DFT results

At the HSE06 level, Sn4B2TeSe (P-6m2) shows a calculated VBM–CBM gap of 0.00 eV. According to HSE06, HfPdCoGa (F-43m, No. 216) has a lowest Γ-point phonon frequency excluding acoustic modes (imaginary reported as negative) of 158.7 cm^-1. In experiments on unstrained Mn2B (phase not stated), the band gap is 0 eV (a metal, no gap). According to PBEsol, Mn2B (I4/mcm, No. 140) (+1.5% uniaxial deformation along [100]) has a calculated VBM–CBM gap of 0.00 eV. At the r2SCAN+rVV10 level, MnRh3O8 (R-3m, No. 166) (remark: doubtful) shows a net magnetization of 0.00 μB per atom. At the PBEsol level, SrAu4Sb4 (I4/m, No. 87) (remark: doubtful: the cell's symmetry or starting geometry may have kept it from a lower structure) shows an average volume per atom of 27.0 Å^3/atom. According to GW (G₀W₀@r2SCAN), LaAlSe2 (Cm, No. 8) (under an applied pressure of 6 GPa) (remark: doubtful) has a calculated VBM–CBM gap of 0.89 eV. According to PET-OMat-S (machine-learned potential), Sr3MnN3 (P6_3/m, No. 176) has an average volume per atom of 19.5 Å^3/atom. At the HSE06@PBE level, Ba2GaTaO6 (I4/mmm) (on the lattice of Sr2GaTaO6) shows a calculated VBM–CBM gap of 5.89 eV. According to PBEsol, Ti2RhAl5 (C2/m) has a DOS near E_F (about ±0.2 eV) of 0.588 states/eV per atom, an isotropic shear modulus μ (Hill approximation) of 59.58 GPa, a VRH Young's modulus of 154.6 GPa, an isotropic Poisson ratio (VRH) of 0.298, a polycrystalline longitudinal elastic wave velocity v_l of 6.747 km s⁻¹ and a shear sound speed (polycrystalline) of 3.621 km s⁻¹. According to HSE12s, ScCo2Sn (P4/mmm, No. 123) (P4/mmm ordering, 33% unlike pairs) has a calculated VBM–CBM gap of 0.00 eV. Measurements on TaN (hexagonal) find a formation enthalpy of -251 kJ/mol (298 K). According to PET-MAD-S 1.6 (machine-learned potential), theta-TaN (P-6m2, No. 187) has a ΔH_f of -1.34 eV atom⁻¹. At the r2SCAN-L level, Mo2Ir3Ni3 (P-6m2, No. 187) shows a DOS near E_F (about ±0.2 eV) of 0.862 states/eV per atom. At the r²SCAN level, Sc4SiGeSe2 (P2/m, No. 10) shows a calculated VBM–CBM gap of 0.00 eV. According to PBEsol, In8P3Sb5 (Cm, No. 8) (Cm ordering, 54% unlike pairs) has a ΔH_f of -0.09 eV atom⁻¹. According to PBEsol, AuZn5 (P4/mmm) has a DOS near E_F (about ±0.2 eV) of 0.284 states/eV per atom and a relative energy vs. the Cmmm polymorph of 48.71 meV atom⁻¹. According to PBEsol, PbB2Se4 (I422, No. 97) has a ΔH_f of -0.23 eV atom⁻¹. At the MACE-MPA-0 (machine-learned potential) level, MnPt2Ni5 (Cmmm, No. 65) shows an average volume per atom of 12.6 Å^3/atom. At the r²SCAN level, LiCuZnHfS4 (P222) (+2% uniaxial strain along [010]) shows an average volume per atom of 20.5 Å^3/atom. According to rSCAN, CdSc2O4 (P-42m, No. 111) has an average volume per atom of 16.5 Å^3/atom. At the HISS level, CsCrAs2S7 (C2, No. 5) (remark: not the ground state) shows a net magnetization of 0.27 μB per atom. According to PBEsol, In2NbSbO8 (P2, No. 3) has an average volume per atom of 12.1 Å^3/atom. According to SCAN, TiMnRh2 (P4/mmm, No. 123) (remark: not the ground state) has a net magnetization of 1.14 μB per atom. According to HSE06, Ba2VO3H (Immm, No. 71) (under an applied pressure of 12 GPa) has a lattice constant a of 3.721 Å, a lattice constant b of 3.913 Å, a c-axis lattice parameter of 12.96 Å, a theoretical density of 6.592 g cm⁻³, a mean distance to the closest neighbouring atom of 2.116 Å and a d_min(V–first shell) of 1.861 Å. According to PBEsol, BaNb2O6 (Pbcn, No. 60) has a ΔH_f of -2.95 eV atom⁻¹. At the PBEsol level, Ba4Al6O12Se (I-43m, No. 217) shows a lowest Γ-point phonon frequency excluding acoustic modes (imaginary reported as negative) of 78.07 cm^-1, an ε_∞ (isotropic average) of 3.106, a polarization-averaged long-wavelength refractive index of 1.762 and a Δn (n_e − n_o) of 0.000. According to HSE06, stannite-type Cu2CdSnTe4 (+1.5% uniaxial deformation along [100]) has a calculated VBM–CBM gap of 0.63 eV. According to SOGGA, Hf3ScGe4Sb4 (Pmm2, No. 25) (remark: doubtful: it includes the strain energy of another functional's geometry) has an E − E(I4mm ordering) of 1.820 meV atom⁻¹. According to PBEsol+U, CsFeI2Br (C2/m, No. 12) (FM configuration) has a net magnetization of 0.80 μB per atom. At the r²SCAN level, Os2PO5 (I4_1/amd, No. 141) (uniaxial ε_[001] = -3%, ε_⊥ = 0) shows a DOS near E_F (about ±0.4 eV) of 0.103 states/eV per atom and a uniaxial stress (tension positive) of -7.122 GPa. At the PBEsol level, Eu2InBi5 (I4/mmm, No. 139) (remark: not the ground state; without LO-TO splitting) shows a highest-frequency Γ mode without LO–TO splitting of 106 cm^-1. As measured, RbMnSb (P4/nmm) has a = 4.717 Å (powder, 9.9 K, neutron diffraction). According to PBEsol, RbMnSb (P4/nmm) has a lattice constant a of 4.565 Å, a c-axis lattice parameter of 8.561 Å, a theoretical density of 4.879 g cm⁻³ and a mean distance to the closest neighbouring atom of 3.000 Å. At the HISS+SOC level, InBi4Se7 (P-3m1, No. 164) (remark: doubtful: the average over energy may be far from the value at the Fermi level itself, and can even change the other way) shows a DOS near E_F (about ±0.4 eV) of 0.269 states/eV per atom.